Calculated properties

GW (G0W0 from PBE) gives LaCuOSe [P4/nmm] (-0.8% biaxial strain in the (001) plane) a calculated electronic band gap of 2.52 eV. When unstrained LaCuOSe (P4/nmm) is measured, the band gap is 2.8 eV (direct).
LDA gives Pb4SSe2Te [Pmm2] (remark: doubtful: the gap is so narrow that the bands may be crossed or inverted) a calculated electronic band gap of 0.06 eV.
rSCAN gives Li2PbSi [P63/mmc] (at 2 GPa) a calculated electronic band gap of 0.00 eV.
rev-vdW-DF2 predicts that Si3H [P-3m1] has a calculated electronic band gap of 0.87 eV.
GW (G0W0 from PBEsol) predicts that Hf2PtNiSn2 [R3m] has a calculated electronic band gap of 0.87 eV.
r²SCAN predicts that Mo2SSeTe2 [P-6m2] (P-6m2 order with 0% unlike pairs) has a calculated electronic band gap of 0.00 eV.
HSE06 gives In2Ga3P5 [R3m] a calculated electronic band gap of 1.68 eV. Measurements on Ga0.6In0.4P (alloy, F-43m) find a band gap of 1.85 eV (approximate; 30-35 nm film made by In ion implantation of GaP(111) and annealing).
LDA gives Ba2InBi [Amm2] a calculated electronic band gap of 0.00 eV.
PBEsol predicts that Li3As [P63/mmc] (on the lattice of Li3P) has a calculated electronic band gap of 0.40 eV.
PBEsol predicts that Be2Zn3S4Se [R3m] (+1.6% uniaxial strain along [11-20]) has a calculated electronic band gap of 2.64 eV.
HSE06 predicts that delafossite CuInO2 (-2% uniaxial strain along [0001]) has a calculated electronic band gap of 1.63 eV.
rev-vdW-DF2 predicts that ordered TaAs0.5P0.5 [Imm2] has a calculated electronic band gap of 0.00 eV.
HSEsol predicts that ordered Sb2S1.5Te1.5 [C2/m] (+2% biaxial strain in the (001) plane) (remark: doubtful: the step to a band edge, which was taken from another method's bands, may not hold here) has a calculated electronic band gap of 0.00 eV.
PW91 predicts that a 2D form of ordered W0.5Mo0.5S2 (remark: doubtful: the gap is so narrow that the bands may be crossed or inverted) has a calculated electronic band gap of 0.04 eV.
RPBE predicts that FeCo2Ni [P4/mmm] (+1% uniaxial strain along [100]) has a calculated electronic band gap of 0.00 eV.
r²SCAN predicts that Y2InGaO6 [P-6m2] (+2.4% shear strain between [11-20] and [0001]) has a calculated electronic band gap of 2.65 eV.
AM05 gives ZB GaAs (remark: doubtful: the gap is so narrow that the bands may be crossed or inverted) a calculated electronic band gap of 0.07 eV. In the lab, it shows a band gap of 1.42 eV (zincblende, 300 K, spectroscopic ellipsometry).
r²SCAN gives VW3CN3 [P3m1] a calculated electronic band gap of 0.00 eV.
r²SCAN gives NbPt2S2Te4 [P3m1] (+2% biaxial strain in the (0001) plane) a calculated electronic band gap of 0.00 eV.
r²SCAN gives PbZnTe2 [I4/mcm] a calculated electronic band gap of 0.19 eV.
PBE gives CrMnZnAl9 [P-6m2] a calculated electronic band gap of 0.00 eV.
r²SCAN predicts that YGa4N5 [Immm] has a calculated electronic band gap of 0.82 eV.
HSE06@PBE predicts that W2Se3Te [P3m1] (+2% biaxial strain in the (0001) plane) has a calculated electronic band gap of 1.12 eV.
GW (G0W0 from PBE) gives In2AlAs3 [P3m1] a calculated electronic band gap of 0.66 eV.